DFT results

r2SCAN meta-GGA run on Ca8 Li1 Pd3 (P422, tetragonal) finished: near-Fermi-level density of states (DOS, window half-width ≈ 0.4 eV) = 0.634 states/eV per atom
SCAN run on Ag2 Hf1 Li1 Na1 S4 (P4̄2m, tetragonal), +2% biaxial strain in the (001) plane finished: mean atomic volume = 24.9 Å³/atom
DFT (PBEsol) run on Ga3 P2 Sb1 (I4̄m2, tetragonal), +2.4% biaxial strain in the (001) plane (remark: without LO-TO splitting) finished: ω_max(Γ) = 329 cm^-1; vs measured: Ga3 P2 Sb1 (alloy, F-43m): highest zone-centre phonon 335 cm⁻¹ (film, Raman scattering)
HSEsol+SOC run on Hf1 N4 Nb2 Ta1 (Pmm2, orthorhombic) finished: near-Fermi-level density of states (DOS, window half-width ≈ 0.2 eV) = 0.315 states/eV per atom
r2SCAN+rVV10 run on Cd3 Mg1 S1 Se3 (R3m, rhombohedral) finished: average electron effective mass = 0.14 m₀
DFT (PBEsol) run on Cu1 In1 Pd2 (I4/mmm, tetragonal) finished: bulk resistivity at room temperature = 3.4 micro-ohm cm
HSE06 hybrid DFT run on Cd1 Ge1 O4 Pb1 (Pmc2₁, orthorhombic), +1.6% biaxial strain in the (100) plane, other dimensions held (remark: doubtful) finished: calculated lowest direct band-gap energy E_dir = 0.259 eV
HSE06 hybrid DFT run on Bi1 Cd1 Ge1 P1 (I2₁2₁2₁, orthorhombic) finished: mean atomic volume = 27.9 Å³/atom
r2SCAN meta-GGA run on FeB-type HfB (Pnma, orthorhombic) finished: K0 = 208 GPa
r2SCAN+D3(BJ) run on Ba1 F6 Ti1 (R3̄m, rhombohedral), +2.4% uniaxial strain along [11-20] finished: mean atomic volume = 14.3 Å³/atom
SevenNet-l3i5+D3(BJ) (machine-learned potential) run on Br2 Nb1 Te2 (P1̄, triclinic) (remark: doubtful: it relaxed to a cell whose proportions differ from the given one's by over 8%; without LO-TO splitting) finished: ω_max(Γ) = 225 cm^-1
r2SCAN meta-GGA run on ScVO4 (P2/c), -1.6% uniaxial strain along [010] finished: energy difference ΔE with respect to the unstrained lattice = 1.125 meV/atom, uniaxial tensile stress (negative in compression) = -2.203 GPa
DFT (PBEsol) run on Mn1 Pt1 Zr1 (P4/nmm, tetragonal) (remark: not the ground state) finished: near-Fermi-level density of states (DOS, window half-width ≈ 0.2 eV) = 1.025 states/eV per atom, spin polarization near the Fermi level = -15.36 %, GH = 54.58 GPa, VRH-averaged elastic modulus E = 143.2 GPa, C11 = 165.2 GPa, C12 = 105.1 GPa
PBEsol+D3(BJ) run on As1 Te2 (C2/m, monoclinic), +4.5% shear strain between [001] and [010] (remark: without LO-TO splitting) finished: ω_max(Γ) = 195 cm^-1
r2SCAN+D3(BJ)-ATM+SOC run on Sb1 Te2 (C2/m, monoclinic) (remark: doubtful: it includes the strain energy of another functional's geometry) finished: formation energy per atom = -0.07 eV per atom
DFT (PBEsol) run on Cs3 Rb1 Se2 (P4̄m2, tetragonal) finished: C13 = 9.20 GPa, C33 = 23.79 GPa, C44 = 4.66 GPa, Poisson's ratio (Hill) = 0.324, longitudinal sound speed in the polycrystalline material = 2.366 km/s, vt (polycrystal) = 1.206 km/s